{"compound": "Pt4SeS3", "space_group": "Pm-3m", "method": "SevenNet-l3i5 (machine-learned potential)", "average volume per atom [Å³ per atom]": 17.1}
{"compound": "Co2B", "space_group": "I4/mmm", "experiment": "Co2B (I4/mcm): volume = 8.85 Å³/atom (diffraction)", "method": "r²SCAN+rVV10", "average volume per atom [Å³ per atom]": 9.3}
{"compound": "Pd2Sn3Y3", "space_group": "P-62m", "method": "PBEsol", "average volume per atom [Å³ per atom]": 22.7}
{"compound": "MnRu3V2", "space_group": "P4/mmm", "method": "MACE-MPA-0 (machine-learned potential)", "remark": "not the ground state", "average volume per atom [Å³ per atom]": 13.8}
{"compound": "N2YZr", "space_group": "R-3m", "method": "r2SCAN", "average volume per atom [Å³ per atom]": 13.1}
{"compound": "Ag2ScY3", "space_group": "P4/mmm", "method": "PET-OMat-S (machine-learned potential)", "average volume per atom [Å³ per atom]": 25.6}
{"compound": "AgAlSe3SiTe", "space_group": "P1", "method": "MACE-MPA-0 (machine-learned potential)", "average volume per atom [Å³ per atom]": 27.1}
{"compound": "ordered Cd0.4Hg0.4Zn0.2S", "space_group": "I-4m2", "method": "SevenNet-l3i5+D3(BJ) (machine-learned potential)", "average volume per atom [Å³ per atom]": 24.3}
{"compound": "GaSSe3Zr2", "space_group": "C2/m", "method": "PET-OMat-S (machine-learned potential)", "average volume per atom [Å³ per atom]": 26.1}
{"compound": "RbNaPb2As2", "space_group": "P3m1", "method": "r2SCAN", "average volume per atom [Å³ per atom]": 32.0}
{"compound": "Ga2GeMgO6", "space_group": "C2/c", "method": "r2SCAN", "average volume per atom [Å³ per atom]": 11.8}
{"compound": "HfZr5Si3", "space_group": "Amm2", "method": "TM", "average volume per atom [Å³ per atom]": 19.3}
{"compound": "TiNbSi", "space_group": "Ima2", "method": "r2SCAN", "average volume per atom [Å³ per atom]": 15.8}
{"compound": "S2Sr2Te2Zr", "space_group": "I4/mmm", "method": "HSE06", "average volume per atom [Å³ per atom]": 29.7}
{"compound": "Al10As7Ga2PSb4", "space_group": "Cm", "method": "optPBE-vdW", "average volume per atom [Å³ per atom]": 25.7}
{"compound": "Bi2Cs2Pd", "space_group": "Cmcm", "method": "r2SCAN", "average volume per atom [Å³ per atom]": 41.8}